## half-Heusler LiInSn (space group F-43m)
GGA-PBE results
volume: 26.0 Å³ per atom
experiment: volume 24.80 Å³/atom (diffraction)

## MgZnO2 (space group P3m1), +1.6% uniaxial strain along [0001], other dimensions held
GW (G₀W₀@PBE) results
calculated smallest direct gap: 3.322 eV
experiment: MgZnO2 (alloy, P63mc): band gap 4.5 eV (film)

## Ta2Nb2AsP3 (space group Cm), +1.2% biaxial strain in the (010) plane
GGA-PBEsol results
lattice constant a: 11.98 Å
lattice constant b: 3.304 Å
lattice constant c: 6.790 Å
density: 9.219 g/cm³
mean distance to the nearest neighbour: 2.533 Å
shortest distance from Nb to its first shell of neighbours: 2.530 Å

## AlVSe4 (space group I-4), +1.2% biaxial strain in the (001) plane
PET-OMAD-S+D3(BJ) (machine-learned potential) results
volume: 23.6 Å³ per atom

## In2GaAs3 (space group P3m1), +3% biaxial strain in the (0001) plane
GGA-PBEsol results
remark: without LO-TO splitting
highest zone-center phonon frequency: 242 cm⁻¹

## anatase TiO2 (space group I4_1/amd), +1.6% biaxial strain in the (100) plane, other dimensions held
Buckingham (force field) results
energy relative to the unstrained cell: 7.372 meV/atom
mean in-plane stress, positive in tension: 6.223 GPa

## β-quartz SiO2, -1.2% biaxial strain in the (11-20) plane
PBE0@PBE results
calculated band gap: 8.27 eV
experiment: unstrained SiO2 (amorphous): band gap 8.9 eV (approximate)

## Cu2Sb2Se5, atomically thin sheet, -2% biaxial strain in its plane
GGA-PBE results
work function: 4.86 eV

## zinc-blende GeC (space group F-43m)
GW (G₀W₀@LDA) results
calculated smallest direct gap: 4.316 eV

## TaAlW5Mo (space group R3m)
PET-OMat-S (machine-learned potential) results
shear modulus (Hill average): 90.67 GPa
Young's modulus (Hill average): 242.4 GPa
elastic constant C11: 385.3 GPa
elastic constant C12: 189.7 GPa
elastic constant C13: 165.7 GPa
elastic constant C33: 412.6 GPa

## SnSi (space group F-43m)
PET-MAD-S 1.6+D3(BJ) (machine-learned potential) results
remark: without LO-TO splitting
highest zone-center phonon frequency: 343 cm⁻¹

## SnSi2 (space group Imma)
GGA-PBEsol results
remark: doubtful
density of states within about 0.2 eV of the Fermi level: 0.117 states/eV per atom

## ScCo6InN2 (space group P4/mmm)
r²SCAN results
net magnetic moment: 0.68 μB per atom

## Ag3In3Sn2 (space group Pmm2)
GGA-PBE results
formation energy: 0.07 eV per atom

## TiBiFe2O6 (space group R3)
GGA-PBEsol results
remark: not the ground state
lattice constant a: 5.295 Å
lattice constant c: 14.19 Å
density: 6.717 g/cm³
mean distance to the nearest neighbour: 1.979 Å
shortest distance from Fe to its first shell of neighbours: 1.947 Å
longest distance from Fe to its first shell of neighbours: 2.184 Å

## HfSnGe2O8 (space group Cm)
AM05 results
calculated band gap: 2.14 eV

## CoNi2B3 (space group C2/m)
MACE-MPA-0 (machine-learned potential) results
lowest optical phonon at the zone centre (negative if imaginary): 131.5 cm⁻¹

## Ge2SbInS5 (space group P3m1)
rVV10 results
mean electron effective mass: 0.44 electron masses

## Sc3C2Cl (space group P-3m1)
r²SCAN results
remark: without LO-TO splitting
highest zone-center phonon frequency: 628 cm⁻¹

## KScF4 (space group I-4m2)
PET-MAD-S 1.6 (machine-learned potential) results
formation energy: -3.74 eV per atom

## ScYAlN3 (space group P3m1)
GGA-PBEsol results
remark: without LO-TO splitting
highest zone-center phonon frequency: 710 cm⁻¹

## LaO2 (space group Fm-3m), at 4 GPa
rSCAN results
volume: 15.2 Å³ per atom

## NbWO4 (space group Cmmm)
GGA-PBE results
lowest optical phonon at the zone centre (negative if imaginary): 131.4 cm⁻¹

## Zn5Ga (space group P-6m2), -4.5% uniaxial strain along [1-100]
GGA-PBEsol results
volume: 14.6 Å³ per atom

## Ru2CuNi (space group Pmmm), -1.5% biaxial strain in the (001) plane
LDA (VWN) results
density of states within about 0.2 eV of the Fermi level: 1.124 states/eV per atom
mean Fermi velocity: 3.391 10⁵ m/s

## BaCrSb2 (space group I4/mmm), at 2 GPa
GGA-PBE results
net magnetic moment: 0.00 μB per atom

## CdZn4S5 (space group R3m)
GGA-PBEsol results
lattice constant a: 3.842 Å
lattice constant c: 47.58 Å
density: 4.377 g/cm³
mean distance to the nearest neighbour: 2.336 Å
shortest distance from Zn to its first shell of neighbours: 2.312 Å
longest distance from Zn to its first shell of neighbours: 2.344 Å

## GeSi7 (space group I-42m), -1% biaxial strain in the (001) plane
GGA-PBE results
strain normal to the (001) plane: 0.738 %

## LiTaTeO6 (space group Imma)
r²SCAN results
hole mass (harmonic mean over directions): 1.343 m_e

## Pd3Fe (space group Pm-3m), on the lattice of Ni3Fe
r2SCAN+rVV10 results
calculated band gap: 0.00 eV
experiment: unstrained Pd3Fe (Fm-3m): band gap 0 eV (a metal, no gap)

## PbMgS2 (space group R3m)
LDA results
calculated band gap: 1.05 eV

## InGa4AlSb6 (space group R3)
PET-OMat-S+D3(BJ) (machine-learned potential) results
shear modulus (Hill average): 25.29 GPa
Young's modulus (Hill average): 64.61 GPa
elastic constant C11: 83.83 GPa
elastic constant C12: 34.68 GPa
elastic constant C13: 24.34 GPa
elastic constant C33: 101.1 GPa